Compound; Space group; Case; Functional; Remark; Result; lab value
ScAlN2; R-3m; -; DFT-HSE06; -; calculated smallest direct gap 3.921 eV; -
Pb7SSe3Te3; Cm; -; DFT-PBEsol; doubtful: the gap is so narrow that the bands may be inverted; electron effective mass 0.13 m_e; -
BaPd2P2; P4/mmm; -; WC; doubtful; density of states within about 0.2 eV of the Fermi level 0.367 states/eV per atom; -
InGaSe2; P-3m1; -2.4% biaxial strain in the (0001) plane; PET-OMAD-S+D3(BJ) (machine-learned potential); -; lowest optical phonon at the zone centre (negative if imaginary) 21.52 cm⁻¹; -
ScPb2NbO6; Pmm2; +0.5% uniaxial strain along [010]; DFT-r2SCAN; -; "energy relative to the unstrained cell 0.160 meV/atom; uniaxial stress, positive in tension 0.850 GPa"; -
B1 strontium sulfide; -; +3.6% biaxial strain in (110), no Poisson relaxation; PET-MAD-S 1.6 (machine-learned potential); -; "energy relative to the unstrained cell 26.34 meV/atom; mean in-plane stress, positive in tension 3.957 GPa"; -
WMoO6; -; sheet; HSEsol; -; calculated smallest direct gap 1.841 eV; -
W2MoO9; Cmmm, No. 65; -; DFT-PBE; -; volume 14 Å³/atom; -
rhombohedral molybdenum disulfide; -; -; DFT (LDA); -; bulk modulus 67 GPa; bulk modulus 49 GPa (3-layer polytype, powder, 300 K, synchrotron X-ray diffraction)
SrLi4CTe; R3m, No. 160; -; r²SCANh; -; calculated smallest direct gap 1.056 eV; -
BeMnN2; P63/mmc, No. 194; -; WC; doubtful: it includes the strain energy of another functional's geometry; formation energy -0.4 eV/atom; -
Ba2ZnN2; I4/mmm, No. 139; biaxial ε∥ = -2%, (100) plane; MACE-MPA-0 (machine-learned potential); without LO-TO splitting; highest zone-center phonon 670 cm-1; -
Sn3S4Se2; P3m1, No. 156; +3.6% biaxial strain in (0001), no Poisson relaxation; PBE+D3(BJ); -; "mean distance to the nearest neighbour 2.661 Å; shortest distance from S to its first shell of neighbours 2.635 Å; longest distance from S to its first shell of neighbours 2.646 Å"; -
rhombohedral lanthanum aluminate; -; +0.75% uniaxial strain parallel to [11-20]; PBE0; -; calculated smallest direct gap 6.043 eV; unstrained LaAlO3 (perovskite, R-3c): band gap 5.6 eV
ordered W0.5Mo0.5PBr; P-6m2, No. 187; external pressure of 1.5 GPa; rev-vdW-DF2; -; density of states within about 0.2 eV of the Fermi level 0.944 states/eV per atom; -
KAlMo2O8 (potassium aluminum molybdate); P-3m1, No. 164; external pressure of 1.5 GPa; optB88-vdW; -; calculated band gap 3.7 eV; -
ordered ReSe0.5S1.5; -; 2D slab; DFT-PBEsol; -; density of states within about 0.2 eV of the Fermi level 0.249 states/eV per atom; -
Ba3ZrHf2O9; P4/mmm, No. 123; -; SevenNet-l3i5 (machine-learned potential); -; bulk modulus 155 GPa; -
TiCo2Ta; P4/mmm; +2.4% shear strain between [001] and [110]; DFT-PBE; -; magnetic moment 0.0 μB/atom; -
HfVSi2; Cmmm; -; PET-OMat-S (machine-learned potential); -; volume 15 Å³/atom; -
L12 Fe3Ga; Pm-3m; spins ferromagnetic; DFT-PBE; -; "density of states within about 0.4 eV of the Fermi level 0.608 states/eV per atom; spin polarisation near the Fermi level -24.40 %; largest spin moment on one atom 2.365 μB"; Fe3Ga (Fm-3m): ordered moment 2.5 μB (for Fe)
w-boron nitride; -; -; PET-MAD-S 1.6 (machine-learned potential); -; bulk modulus 364 GPa; bulk modulus 400 GPa (wurtzite, 300 K)
ordered Si0.5Ge0.3Sn0.2; R3m, No. 160; biaxial ε∥ = +1.5%, (0001) plane; DFT-r2SCAN; -; density of states within about 0.2 eV of the Fermi level 0.031 states/eV per atom; -
GaAlPSb; P3m1; on the lattice of GaAlAsSb; DFT-PBEsol; -; "mean distance to the nearest neighbour 2.493 Å; mean distance from the P site to its 4 nearest neighbours 2.490 Å"; -
Al8P3NAs4; R3m, No. 160; -; HSEsol; -; calculated smallest direct gap 0.343 eV; -
ordered HgS0.25Te0.5Se0.25; Pmm2, No. 25; -; Stillinger-Weber (force field); -; lowest optical phonon at the zone centre (negative if imaginary) 40.96 cm⁻¹; -
Pb3SiGe4; P3m1, No. 156; -; DFT-PBE; -; volume 29 Å³/atom; -
K2TaSbO6; P4/mmm; -; SevenNet-l3i5 (machine-learned potential); -; formation energy -2.1 eV/atom; -
Si3Ge2Sn; Imm2; -1.2% biaxial strain in the (001) plane; DFT-PBEsol; -; volume 23 Å³/atom; -
W4Ag; Fmmm, No. 69; biaxial ε∥ = -1.2%, (001) plane; EAM (force field); -; "energy relative to the unstrained cell 7.238 meV/atom; mean in-plane stress, positive in tension -5.980 GPa"; -
Nb2AlCN2; I4mm, No. 107; -; DFT-PBEsol; -; density of states within about 0.2 eV of the Fermi level 0.267 states/eV per atom; -
CdBe3S2Se2; P3m1, No. 156; external pressure of 8 GPa; DFT-HSE06; -; calculated smallest direct gap 1.865 eV; -